Calculated properties

At the PBEsol level, ordered Sc₀.₅In₀.₅N [C2/m] (under biaxial strain of -2.25% in the (001) plane, other dimensions fixed) shows a me* of 0.43 m₀.

At the PBEsol level, PtTe [R-3m] shows a cell volume per atom of 22.5 Å³ per atom. Experiment gives PtTe (R-3m) a volume of 22.65 Å³/atom (diffraction).

At the PBE+D3(BJ) level, ordered AlTe₀.₅Se₀.₅ [Cm] (remark: doubtful) shows a me* of 0.38 m₀.

According to PBEsol, ReMn3Zn4 [P4/mmm] has an E_form of 0.21 eV/atom.

According to PBE+D3(BJ), InGaPSb [Pmm2] (-1% biaxial strain in the (001) plane) has a strain-induced change in total energy of 1.646 meV/atom and a mean in-plane normal stress in the tension-positive convention of -0.870 GPa.

According to PBE+D3(BJ), Fe₂PBr [P4mm] (ferromagnetic (110) planes stacked antiferromagnetically) has a N(E) within ~0.4 eV of EF of 0.852 states/eV per atom, a largest single-site spin moment (m_max) of 1.688 μ_B and an E − EFM (reference started ferromagnetic) of 51.79 meV per Fe atom.

At the MACE-MPA-0 (machine-learned potential) level, KLaHf₂O₆ [Fm3̄m] (P = 6 GPa) shows a cell volume per atom of 13.6 Å³ per atom.

At the revTPSS level, YLuO₃ [P3m1] (biaxial ε∥ = +2.4%, (0001) plane) shows a calculated E_gap of 4.24 eV.

According to rev-vdW-DF2, NiSbO₃ [P4mm] has a calculated density of 6.742 g/cm³, an average nearest-neighbor distance of 1.970 angstrom, a unit-cell edge length a of 3.697 angstrom, a lattice constant c of 4.116 angstrom and a mean bond length between the Ni site and its 5 nearest neighbours of 1.893 angstrom.

At the r2SCAN level, NaPb [P4/mmm] (remark: without LO-TO splitting) shows a highest Γ-point phonon frequency of 161 cm⁻¹.

At the rev-vdW-DF2 level, ZrTa₃Nb₄N₈ [P3m1] shows a calculated E_gap of 0.00 eV.

According to PET-OMAD-S (machine-learned potential), Cd₃Cu₃P₄ [P4̄2m] (P = 2 GPa) has a cell volume per atom of 18.3 Å³ per atom.

At the PBEsol level, Sc3Al2N5 [R-3m] (-1.5% biaxial strain in the (0001) plane) shows a cell volume per atom of 9.8 Å³ per atom.

At the revPBE level, Ti₃Mo₅N₈ [Pmm2] (+3% strain applied along the [001] axis) shows a N(E) within ~0.4 eV of EF of 0.343 states/eV per atom.

At the MACE-MPA-0 (machine-learned potential) level, tetragonal LaC₂ (+0.8% strain applied along the [001] axis) (remark: without LO-TO splitting) shows a highest Γ-point phonon frequency of 1658 cm⁻¹.

According to r2SCAN, ZnS [P6₃mc] (biaxial ε∥ = -1.6%, (0001) plane) has a strain-induced change in total energy of 5.257 meV/atom and a mean in-plane normal stress in the tension-positive convention of -2.647 GPa.

According to LDA, SiGe5N8 [Pm] has a me* of 0.32 m₀.

At the LDA level, BaH₂ [Pnma] shows a calculated E_gap of 2.39 eV.

According to PBEsol, NdLiOS [P4/nmm] has an E_form of -2.41 eV/atom.

At the PBEsol level, anti-NiAs-type NbN shows a N(E) within ~0.2 eV of EF of 0.200 states/eV per atom, an avg. Fermi velocity vF of 4.737 10⁵ m/s and an energy difference ΔE with respect to the wurtzite phase of -437.6 meV/atom.

According to AM05, AuCu₅Sn₆ [P3̄m1] (-0.75% strain applied along the [0001] axis) has a N(E) within ~0.4 eV of EF of 0.319 states/eV per atom, a strain-induced change in total energy of 0.518 meV/atom and a uniaxial stress σ (positive in tension) of -1.148 GPa.

At the PBE level, MgHfN₂ [I4̄2d] shows a lowest optical phonon frequency at Γ (imaginary shown as negative) of 157.7 cm⁻¹, an average high-frequency dielectric constant of 5.691, a zero-frequency electronic refractive index (directional average) of 2.386 and a ne − no of 0.100.

At the HSE06@PBE level, PbGeO₂ [Cmc2₁] (lattice fixed to that of SnGeO₂) shows a calculated direct band gap of 2.580 eV.

According to PBEsol, BaAl₂HfO₆ [P4/mmm] has an E_form of -2.95 eV/atom.